Computed values

SO2 (space group Aea2) by rVV10 -> volume per atom 16.8 Å3/atom; vs lab value: volume = 18.45 Å³/atom (143 K, diffraction)
lead aluminate (PbAl<sub>2</sub>O<sub>4</sub>) (space group P6<sub>3</sub>22, #182) by MACE-MPA-0 (machine-learned potential) -> volume per atom 14.6 Å3/atom; vs lab value: PbAl2O4 (P1): volume = 14.14 Å³/atom (diffraction)
Sn<sub>2</sub>CaS<sub>3</sub> (space group I4/mmm, #139) by MS2 -> volume per atom 24.0 Å3/atom
Lu4N3 (space group I4/mmm) by r2SCAN -> volume per atom 15.3 Å3/atom
Al<sub>3</sub>CoRu<sub>2</sub> (space group Cmmm, #65) by r2SCAN -> volume per atom 12.7 Å3/atom
GaCaGeH (space group P3m1, #156) by r2SCAN -> volume per atom 17.5 Å3/atom; vs lab value: volume = 17.90 Å³/atom (diffraction)
Cu<sub>2</sub>ScY (space group Fm-3m, #225) by PET-OMat-S (machine-learned potential) -> volume per atom 19.1 Å3/atom
CdLi<sub>2</sub>I<sub>4</sub> (space group I-42m, #121) by HSE06 -> volume per atom 38.2 Å3/atom